{"compound": "LaTiGe", "space_group": "P4/nmm", "method": "DFT-PBE", "electronic density of states near the Fermi level (within about 0.2 eV) [states/eV per atom]": 1.220, "electron spin polarization in an energy window around E_F [%]": -5.06, "highest spin magnetic moment among all atomic sites [μB]": 0.173}
{"compound": "ordered Sn0.75Si0.25", "space_group": "P-4m2", "method": "PET-OMAD-S (machine-learned potential)", "ΔH_f [eV per atom]": 0.10}
{"compound": "AgInSn", "space_group": "Cm", "system": "(010) plane strained biaxially by -2%", "method": "DFT-PBE", "remark": "doubtful", "average nearest-neighbor distance [Å]": 3.066, "smallest first-neighbour distance of silver [Å]": 3.066, "distance from Ag to its farthest first-shell neighbor [Å]": 3.133}
{"compound": "Ac2ZnSn", "space_group": "Fm-3m", "system": "(001) plane strained biaxially by -1%", "method": "MACE-MPA-0 (machine-learned potential)", "cell volume per atom [A^3/atom]": 32.4}
{"compound": "vacancy-ordered double perovskite cesium hafnium iodide", "system": "(110) plane strained biaxially by +1%", "method": "PET-OMAD-S (machine-learned potential)", "remark": "without LO-TO splitting", "top zone-centre optical mode [cm⁻¹]": 150}
{"compound": "WMoGeSi3", "space_group": "Cm", "system": "(001) plane strained biaxially by +1%", "method": "PET-MAD-S 1.6 (machine-learned potential)", "E_strain [meV per atom]": 3.686, "mean in-plane stress σ_∥ (positive = tensile) [GPa]": 4.207}
{"compound": "WSSe", "space_group": "Cm", "method": "GFN1-xTB (tight binding)", "calculated minimum direct band gap [eV]": 1.791, "experimental value": "WSSe (alloy, P63/mmc): optical gap 1.77 eV (1 layer, micro-photoluminescence peak)"}
{"compound": "MoMn", "space_group": "Cmmm", "method": "DFT-PBE", "net magnetic moment μ [μB per atom]": 0.70}
{"compound": "willemite-II Si3N4", "space_group": "I-43d", "method": "GLLB-SC", "remark": "doubtful", "directional harmonic mean hole mass ⟨1/m_h*⟩⁻¹ [m_e]": 1.562}
{"compound": "MoHf2C3", "space_group": "P6_3mc", "method": "PET-OMat-S (machine-learned potential)", "Hill-averaged shear modulus G_H [GPa]": 40.67, "E_Hill [GPa]": 112.8, "c11 [GPa]": 238.3, "c12 [GPa]": 175.5, "c13 [GPa]": 137.7, "c33 [GPa]": 169.3}
{"compound": "AlFe2Si", "space_group": "Fm-3m", "method": "DFT-PBEsol", "ΔH_f [eV per atom]": -0.56}
{"compound": "GaInO3", "space_group": "R3c", "method": "DFT-PBE", "conduction-band effective mass [m_e]": 0.16}